Computed values

high quartz (silicon dioxide)
functional: PBE+D3
calculated smallest direct gap: 6.147 eV
observed: SiO2 (P42/mnm): optical gap = 8.75 eV (single crystal, 290 K, optical absorption threshold)